Q: What does DFT (PBEsol) give for Re6PbGeC2 (P4/mmm, tetragonal)?
A: The formation energy per atom is 0.65 eV/atom.

Q: What does DFT (PBE) give for Ge3C (P-4m2) (+3.6% shear strain between [100] and [001])?
A: The calculated band gap is 0.00 eV.

Task: estimate the DFT (PBEsol) result for Sr2GaSbO6 (P4/mcc).
Answer: formation energy per atom -2.32 eV/atom

Task: estimate the r2SCAN meta-GGA result for BiVO4 (bismuth vanadate) (P4/nbm, tetragonal) (+2.4% uniaxial strain parallel to [100]).
Answer: energy relative to the unstrained structure 2.384 meV/atom and axial stress under uniaxial loading (tensile positive) 2.476 GPa

Task: estimate the MACE-MPA-0 (machine-learned potential) result for CoNiB2 (P4/mmm, tetragonal).
Answer: Hill shear modulus 133.1 GPa, E_Hill 355.9 GPa, single-crystal elastic constant C11 532.2 GPa, single-crystal elastic constant C12 274.9 GPa, single-crystal elastic constant C13 281.5 GPa and single-crystal elastic constant C33 536.9 GPa

Experimentally, unstrained La2O2Se (P-3m1) has a volume of 20.44 Å³/atom (diffraction).
Task: estimate the DFT (PBEsol) result for La2O2Se (P-3m1) (+2% uniaxial strain along [0001]).
Answer: volume 20.3 Å³ per atom

Q: What does HSEsol give for Li3SrAlTe4 (P-43m, cubic) ((001)-plane biaxial strain: +2%, cell clamped out of plane)?
A: The calculated min. direct gap is 1.944 eV.

Task: estimate the MACE-MPA-0+D3(BJ) (machine-learned potential) result for Na3SbS4 (sodium thioantimonate) (I-43m, cubic) (+1% uniaxial strain parallel to [111]).
Answer: energy relative to the unstrained structure 0.100 meV/atom and axial stress under uniaxial loading (tensile positive) 0.131 GPa

Q: What does DFT-LDA give for MgY2GeS6 (P-6m2, hexagonal) (pressure: 4 GPa)?
A: The volume is 21.2 Å³ per atom.

Q: What does PBE+D3(BJ) give for TaWAs2Cl2 (P-6m2, hexagonal) (pressure: 4 GPa)?
A: The relative volume change is -5.688 %.

Experimentally, CuScO2 (P63/mmc) has a volume of 12.74 Å³/atom (290 K, diffraction).
Task: estimate the DFT (PBE) result for CuScO2 (P4/mmm).
Answer: volume 10.7 Å³ per atom

Task: estimate the DFT (PBEsol) result for ordered Ba0.5Sr1.5AlNbO6 (I4mm, tetragonal).
Answer: calculated min. direct gap 0.507 eV

Task: estimate the DFT (PBEsol) result for IrNi3Si2 (P-3m1, trigonal) (at the lattice parameters of CoNi3Si2).
Answer: mean density of states in a window of roughly ±0.2 eV centred on E_F 0.371 states/eV per atom

Q: What does MACE-MPA-0 (machine-learned potential) give for ordered Mg0.4Zn0.6O (Cm, monoclinic) ((001)-plane biaxial strain: +2.4%, cell clamped out of plane)?
A: The energy relative to the unstrained structure is 11.43 meV/atom and the direction-averaged in-plane stress σ_ip (positive for tension) is 5.816 GPa.

Task: estimate the EAM (force field) result for CoAuAl3 (P3m1, trigonal) (+1% uniaxial strain parallel to [0001]).
Answer: energy relative to the unstrained structure 0.417 meV/atom and axial stress under uniaxial loading (tensile positive) 0.750 GPa

Q: What does DFT (PBEsol) give for ScZnAlO4 (R3m, rhombohedral)?
A: The lowest q = 0 optical phonon frequency ν_opt (minus sign if imaginary) is 94.17 cm-1.

Q: What does LDA (VWN) give for MnZn4 (Im-3m, cubic) (+2% uniaxial strain parallel to [001]) (remark: not the ground state)?
A: The largest single-site spin moment (m_max) is 2.568 μB.

Task: estimate the r2SCAN+D3(BJ)-ATM result for InSbTe3 (C2/m).
Answer: calculated band gap 0.00 eV

Task: estimate the DFT (PBE) result for LaNi6Sn6 (P6/mmm, hexagonal).
Answer: a-axis lattice constant 5.496 Å and lattice parameter c 8.732 Å

Task: estimate the LAK result for Ni2CuIn (Amm2, orthorhombic) (remark: doubtful: it includes the strain energy of another functional's geometry).
Answer: formation energy per atom 0.04 eV/atom

Task: estimate the DFT (PBEsol) result for La2YTiO6 (P3m1).
Answer: magnetization M 0.10 Bohr magnetons per atom

Q: What does DFT-LDA give for Ca2HfRuO6 (I4/m, tetragonal) (at the lattice parameters of Sr2HfRuO6)?
A: The magnetization M is 0.20 Bohr magnetons per atom.

Task: estimate the r2SCAN meta-GGA result for Ga5YN6 (P3m1, trigonal) (remark: doubtful: it includes the strain energy of another functional's geometry).
Answer: formation energy per atom -0.71 eV/atom

Task: estimate the LAK result for M'-lutetium tantalate (P2/c, monoclinic) (+0.5% uniaxial strain parallel to [010]).
Answer: calculated band gap 4.79 eV

Task: estimate the PET-OMat-S (machine-learned potential) result for Pb2SnS2Te (Immm, orthorhombic).
Answer: volume 29.0 Å³ per atom

Q: What does PET-OMAD-S (machine-learned potential) give for BiSb (bismuth antimonide) (P6_3/mmc, hexagonal)?
A: The Hill shear modulus is 16.95 GPa, the E_Hill is 45.45 GPa and the energy relative to the R3m phase is 78.84 meV/atom.

As measured, unstrained BaTiO3 (P4mm) has a highest zone-centre phonon of 515 cm⁻¹ (single crystal, Raman).
Task: estimate the DFT (PBE) result for tetragonal barium titanate (P4mm, tetragonal) (+0.5% uniaxial strain parallel to [001]) (remark: without LO-TO splitting).
Answer: highest Γ-point phonon frequency 565 cm-1

Q: What does PBE+D3(BJ) give for Cd2MgS2Se (P3m1)?
A: The volume is 25.1 Å³ per atom.

Q: What does GW (G0W0 from PBE) give for HfSSe (P3m1, trigonal) (ε_biax = +1% in the (0001) plane)?
A: The calculated min. direct gap is 2.569 eV.

Task: estimate the DFT (PBEsol) result for Mo2CoNiSi2 (R-3m).
Answer: formation energy per atom 0.06 eV/atom

Q: What does DFT (PBE) give for Ga2AlN3 (P3m1, trigonal) ([1-100]–[0001] shear strain: +2.25%)?
A: The hole effective mass m_h* harmonically averaged over directions is 0.450 m_0, the energy relative to the unstrained structure is 1.699 meV/atom and the shear stress τ is 2.137 GPa.

Experiment gives unstrained ZnO (wurtzite, P63mc) a band gap of 3.2 eV.
Q: What does GW (G0W0 from PBE) give for rocksalt zinc oxide (ε_biax = -1% in the (110) plane)?
A: The calculated band gap is 1.89 eV.